Computed values

| Crystal | Space group | Case | Theory | Remark | Highest phonon wavenumber at q = 0 (without LO–TO splitting) [cm^-1] | observed |
|---|---|---|---|---|---|---|
| rock-salt LiBr | Fm-3m | - | PBEsol | without LO-TO splitting | 180 | LiBr (Fm-3m): highest zone-centre phonon 171 cm⁻¹ (film, 295 K, far-infrared transmission minimum) |
| A7 Sb | - | -2% isotropic strain within the (0001) plane | PBE+D3 | without LO-TO splitting | 147 | unstrained Sb (rhombohedral beta-antimony, R-3m): highest zone-centre phonon 150.1 cm⁻¹ (Raman microscopy) |
| CoFe | P-6m2 | - | SevenNet-l3i5 (machine-learned potential) | without LO-TO splitting | 279 | - |
| Ge5Si3 | P3m1 | +0.5% biaxial strain in the (0001) plane | GFN1-xTB (tight binding) | without LO-TO splitting | 326 | - |
| hcp Cd | P63/mmc | -4.5% isotropic strain within the (0001) plane | PET-OMAD-S (machine-learned potential) | without LO-TO splitting | 104 | - |
| V6Cu2CO | P4/mmm | - | MACE-MPA-0 (machine-learned potential) | without LO-TO splitting | 608 | - |
| GaSb-I | - | -2.4% [001] uniaxial strain | PET-OMAD-S+D3(BJ) (machine-learned potential) | without LO-TO splitting | 228 | GaSb (F-43m): highest zone-centre phonon 226 cm⁻¹ (by Raman scattering, on a bulk sample) |
| RbFeZr2O6 | Amm2 | - | PET-OMat-S (machine-learned potential) | not the ground state; without LO-TO splitting | 775 | - |
| B2 TiPt | - | 6 GPa | CHGNet 0.3.0 (machine-learned potential) | without LO-TO splitting | 78 | - |
| Heusler Rh2CuSn | - | +1.2% isotropic strain within the (001) plane | MACE-MPA-0 (machine-learned potential) | without LO-TO splitting | 184 | - |
| Zn4ZrP2Bi2 | P4/mmm | - | MACE-MPA-0 (machine-learned potential) | without LO-TO splitting | 312 | - |
| SnSiO4 | Cmmm | -0.5% [001] uniaxial strain | PBE | without LO-TO splitting | 802 | - |
| HgZnS2 | P3m1 | - | SevenNet-0 (machine-learned potential) | without LO-TO splitting | 299 | - |
| Al4P3As | I-42m | (001) plane strained biaxially by +1%, remaining dimensions unchanged | PBEsol | without LO-TO splitting | 417 | - |
| InAlN2 | Pmn21 | - | PBEsol | without LO-TO splitting | 721 | - |
| zinc-blende GaAs | - | (110) plane strained biaxially by +2%, remaining dimensions unchanged | MACE-MPA-0 (machine-learned potential) | without LO-TO splitting | 236 | unstrained GaAs (F-43m): highest zone-centre phonon 268.2 cm⁻¹ (far-infrared ellipsometry) |
| Li2ScTiRh4 | R-3m | - | PET-OMat-S (machine-learned potential) | without LO-TO splitting | 422 | - |
| CuPt-ordered InGaSb2 | R3m | (0001) plane strained biaxially by -2.25%, remaining dimensions unchanged | PET-OMat-S (machine-learned potential) | without LO-TO splitting | 204 | - |
| BaPI | Cc | +0.8% isotropic strain within the (010) plane | PET-OMat-S (machine-learned potential) | without LO-TO splitting | 173 | - |
| zinc-blende TaN | - | - | PBEsol | without LO-TO splitting | 412 | - |
| L10 NiFe | - | -0.8% [001] uniaxial strain | PBEsol | without LO-TO splitting | 304 | - |
| InGaAlP3 | P3m1 | - | PBE | without LO-TO splitting | 421 | - |
| Mo12Pt2AgAl | P2/m | - | MACE-MPA-0 (machine-learned potential) | without LO-TO splitting | 291 | - |
| Sc3NO3 | R-3m | - | MACE-MPA-0 (machine-learned potential) | without LO-TO splitting | 652 | - |